Computed values

formula; symmetry; case; functional; remark; result; measured
cubic GePtZr; No. 216; Ir(Pt) defect, 1 in 8; vdW-DF-C09; -; "theoretical widest band gap in the vicinity of the Fermi level 1.257 eV; theoretical energy gap between occupied and unoccupied states 0.000 eV"; -
monoclinic Ge2Na6Zn; No. 12; -; PBEsol+D3(BJ); -; theoretical E_gap 0.00 eV; -
(11-20)-oriented trigonal magnesium germanium nitride surface; No. 156; 8.1 Å film; PBE+D3; -; theoretical minimum vertical band gap 0.711 eV; MgGeN2 (Pna21): band gap 4.28 eV (film, optical transmittance)
tetragonal thallium monoselenide; No. 140; -; SCAN; -; theoretical E_gap 0.00 eV; band gap 0.74 eV (298 K)
(100)-oriented orthorhombic PtSi2Ti surface; No. 31; 8.1 Å film; DFT-PBE; -; work function φ 4.40 eV; -
(11-20)-oriented trigonal GeSeSn2Te2 surface; No. 156; 8.7 Å film; DFT-PBEsol; -; electron affinity 4.09 eV; -
(001)-oriented 3C-elemental silver surface; -; 6.1 Å film; EAM (force field); -; surface energy σ 0.94 J/m^2; Ag (Fm-3m): mean surface energy 1.12 J/m² (polycrystal)
trigonal elemental selenium; No. 152; Cl(Se) defect, under -2.25% of biaxial strain in the (0001) plane, 1 in 27; DFT-r2SCAN; -; ΔE_sub 0.43 eV; -
rutile MgF2; P42/mnm; (110) surface, 9.8 Å film; PBE0; -; theoretical E_gap 8.83 eV; bulk MgF2 (P42/mnm): band gap 12.4 eV (reflectance)
1T-hafnium disulphide; No. 164; -; optB88-vdW; -; mh* (harmonic average over directions) 0.789 m₀; -
monoclinic AsGa3O12P2; No. 5; -; MACE-MPA-0 (machine-learned potential); -; bulk modulus K 30 GPa; -
titania; -; (110) thin film, about 8 Å thick, with Se for the outermost O; DFT-PBEsol; -; net spin moment 0.10 μB/atom; -
orthorhombic ordered Na0.5Li0.5C; No. 44; -; DFT-r2SCAN; -; mean atomic volume 15.2 Å^3/atom; -
(11-20)-oriented hexagonal C2GaV surface; No. 186; 6.6 Å film; DFT-HSE06; -; theoretical E_gap 1.26 eV; -
(110)-oriented monoclinic C5Mo6 surface; No. 12; 4.4 Å film; r2SCAN+SOC; -; average DOS within approximately ±0.2 eV of the Fermi level 0.711 states/eV per atom; -
orthorhombic AlRu3; No. 71; -; SevenNet-l3i5 (machine-learned potential); doubtful: it relaxed to a cell whose proportions differ from the given one's by over 8%; bulk modulus K 249 GPa; -
orthorhombic LaO7YZr2; No. 74; -; PW91; doubtful; mh* (harmonic average over directions) 0.879 m₀; -
dhcp aluminium; -; -; PW91; -; "average DOS within approximately ±0.2 eV of the Fermi level 0.409 states/eV per atom; ⟨vF⟩ 13.05 10⁵ m/s"; -
orthorhombic GaPd2Sb; No. 31; -; MACE-MPA-0 (machine-learned potential); -; bulk modulus K 89 GPa; -
(100)-oriented tetragonal CoFeNi surface; No. 107; 5.0 Å film; DFT-PBE; -; work function φ 4.44 eV; -
ZrSiC2; R3m; -; GLLB-SC; -; theoretical E_gap 2.07 eV; -
tetragonal CuLi5O2S; No. 123; -; DFT-PBE; -; "a-axis lattice constant 3.841 Å; c lattice constant 7.730 Å"; -
rhombohedral Cl6MnSn; No. 146; -; rev-vdW-DF2; -; "a-axis lattice constant 6.322 Å; c lattice constant 17.51 Å; density 3.175 g/cc; ⟨dNN⟩ 2.480 Å; mean interlayer spacing ⟨d⟩ 5.837 Å"; -
breithauptite (NiSb); P63/mmc; Ge substituting for Sb, 1 in 16; optB88-vdW; -; average DOS within approximately ±0.4 eV of the Fermi level 0.542 states/eV per atom; -
wurtzite boron monophosphide; -; -; DFT-PBE; doubtful; εs 9.2; BP (phase not stated): static permittivity 11 (zero frequency)
orthorhombic ordered TiSi0.75Ge0.25; No. 69; -; DFT-PBE; -; average DOS within approximately ±0.4 eV of the Fermi level 0.633 states/eV per atom; -
Al2Ni; P-3m1; (11-20) surface, 9.7 Å film; DFT-PBEsol; -; "⟨dNN⟩ 2.402 Å; film thickness (nucleus to nucleus) 8.462 Å; minimum interatomic distance 2.315 Å"; -
Si3C; P3m1; neutral Si vacancy (site 8 of 9), 36-atom cell; GFN1-xTB (tight binding); -; average DOS within approximately ±0.4 eV of the Fermi level 0.153 states/eV per atom; -
LiF; Fm-3m; -; DFT-r2SCAN; -; theoretical E_gap 10.33 eV; band gap 14.4 eV
Au4N3BrCl2; C2; -; SCAN; doubtful: it includes the strain energy of another functional's geometry; excess enthalpy over a mechanical mixture of C2 Au4N3Cl3 and C2 Au4N3Br3 -8.744 meV per atom; -
(010)-oriented monoclinic GeN2OSi surface; No. 9; 11.4 Å film; DFT-PBEsol; -; electron affinity 4.32 eV; -
Tl2O; R-3m; sheet, 2 layers; rev-vdW-DF2; -; mh* (harmonic average over directions) 0.248 m₀; -